orthorhombic TiNi6O8 (space group Cmcm) by DFT-HSE06 => net spin moment 0.00 μB/atom
monoclinic Al3Co7(010) surface (space group C2/m) by DFT-r2SCAN => surface energy γ 2.26 J/m²
PdTe3 (space group P-3m1) by DFT-r2SCAN => net spin moment 0.00 μB/atom
monoclinic Na4BC11(BH4)2 (space group C2) by r²SCAN+rVV10 => mean atomic volume 9.6 Å^3/atom
monoclinic GaAgOS (space group P21/c) by DFT-HSE06 => theoretical minimum direct band gap 1.81 eV, theoretical energy gap including spin-orbit interaction 1.81 eV, calculated density 5.00 g cm⁻³, ΔE vs. competing phases 93 meV atom⁻¹
hexagonal cobalt oxyhydroxide (space group P63/mmc) by r²SCAN+rVV10 => calculated density 5.08 g cm⁻³, ΔE vs. competing phases 16 meV atom⁻¹, cohesive energy Ec 4.54 eV/atom; vs experiment: density 4.912 g/cm³ (heterogenite, calculated from X-ray cell)
SrIr2Si2 (space group I4/mmm), neutral Sr vacancy by r²SCAN with the RPA's correction => RPA-corrected strontium vacancy formation energy 3.66 eV
Y6Nb3C8 (space group P-31m) by DFT-r2SCAN => maximum local magnetic moment 0.03 Bohr magnetons, μ_0M_s 0.04 T, modulus of the electron spin polarization P(EF) 16 %
triclinic Sn6RhAuBi4Y4O28 (space group P1) by r²SCANh => theoretical energy gap including spin-orbit interaction 1.63 eV, calculated density 7.70 g cm⁻³, ΔE vs. competing phases 29 meV atom⁻¹
Sc2NiAs (space group Pmmn) by DFT-r2SCAN => rigidity modulus 42 GPa, elastic modulus 108 GPa
tetragonal Ga5Zn3Ba2 (space group P-4m2) by r²SCAN+rVV10 => elongation of the Wulff shape 1.04, equilibrium morphology flatness 1, weighted surface energy of the Wulff shape 0.90 J/m², E_form (5 nm NP) -0.257 eV/atom, ECS sphericity 0.95
monoclinic Zr2TeO7 (space group P21/c), neutral missing oxygen atom (VO) by DFT-r2SCAN => net moment change per monovacancy (ΔM_vac) 0.00 Bohr magnetons
monoclinic Pd11AgGdCa3O16 (space group Cm) by DFT-r2SCAN (remark: the magnetic order is undecided) => net spin moment 0.22 μB/atom
orthorhombic MgK2SiO4 (space group Pca21) by DFT-r2SCAN => calculated density 2.78 g cm⁻³, ΔE vs. competing phases -22 meV atom⁻¹, cohesive energy Ec 5.10 eV/atom
orthorhombic Pd12Cs7S16 (space group Pmm2) by DFT-r2SCAN => calculated density 4.66 g cm⁻³, ΔE vs. competing phases 23 meV atom⁻¹, cohesive energy Ec 3.72 eV/atom, DOS at EF 0.52 per eV per atom
CuHg2AlTe4 (space group I-4), interstitial H by r²SCAN+rVV10, against HSE06's band edges => donor transition level below the conduction band minimum 0.33 eV, acceptor level position above Ev 0.69 eV, trap depth of the deepest defect level, relative to the nearest band edge 0.33 eV, formation energy of interstitial H⁺ with the Fermi level at the valence band maximum 1.19 eV
inverse spinel copper(II) gallate(121) surface (space group Imma) by r²SCAN+U+rVV10 => surface energy γ 1.65 J/m²
tetragonal V2O5P (space group I41/amd) by DFT-r2SCAN => maximum local magnetic moment 1.91 Bohr magnetons, μ_0M_s 0.65 T, modulus of the electron spin polarization P(EF) 100 %, energy by which FM order is favored over the best competing order 8 meV per magnetic atom; vs experiment: V2O5P (C2/c): ordered moment 1.2 μB (single crystal, for V, 4 K, single-crystal neutron diffraction); VP0.5O2.5 (alloy, C2/c): saturation moment per atom 0.0775 μB (2 K, magnetisation)
Cd21PtSe22 (space group P-1) by DFT-HSE06 => net spin moment 0.00 μB/atom
orthorhombic SnThGe (space group Cmcm) by DFT-r2SCAN => rigidity modulus 49 GPa, elastic modulus 124 GPa
Cr2VBO6 (space group Pnma) by DFT-r2SCAN => net spin moment 0.00 μB/atom
KW3Te3 (space group P63/m), (10-10) surface by DFT-r2SCAN => molecular H2 adsorption energy (DFT, r2SCAN) -0.08 eV
monoclinic VTiRbS4 (space group Cm) by DFT-r2SCAN => mean atomic volume 23.8 Å^3/atom
orthorhombic Ga2ZnLiNaTe5 (space group P212121) by r²SCAN+rVV10 => enthalpy of formation -0.65 eV/atom
orthorhombic Pd4Rh2Co3 (space group Cmcm) by DFT-r2SCAN => theoretical bandgap 0.00 eV
monoclinic ZrLa2CaO6 (space group P21/c) by DFT-HSE06 => high-frequency relative permittivity 4.03, minimum optical phonon frequency at q = 0 73 1/cm, max. Gamma-point phonon frequency (incl. LO/TO splitting) 667 1/cm
MgAu14Ga (space group P4/mmm), (101) surface by RPBE => RPBE adsorption energy of O 1.33 eV
TaNiGa (space group F-43m) by DFT-r2SCAN => calculated density 11.10 g cm⁻³, ΔE vs. competing phases -2 meV atom⁻¹, cohesive energy Ec 5.55 eV/atom
triclinic Tc2Ti15Pb2Ca13O48 (space group P1) by DFT-r2SCAN => mean atomic volume 11.4 Å^3/atom
rhombohedral ZrHf2C2F2 (space group R-3m) by DFT-r2SCAN => mean atomic volume 13.1 Å^3/atom
trigonal Ti13P2S27 (space group P3) by HSE06+D3 => net spin moment 0.00 μB/atom
monoclinic Cu4Ag30Te3I32 (space group P2) by r²SCAN+rVV10 => enthalpy of formation -0.17 eV/atom